- trigonal ZrNpLi4N4 (P-3m1): DFT-r2SCAN cell volume per atom 11 A^3/atom
- orthorhombic titanium nitride fluoride (Pmmn): DFT-HSE06 computed smallest direct band-gap energy Eg,dir 1.72 eV, volumetric mass density 3.54 g/cc
- double perovskite cesium sodium iron chloride (Fm-3m): r²SCAN+U+rVV10 cell volume per atom 27 A^3/atom [measured: volume = 27.64 Å³/atom (300 K, diffraction)]
- Rb2ZnSiS4 (I-42m): DFT-HSE06 computed smallest direct band-gap energy Eg,dir 4.71 eV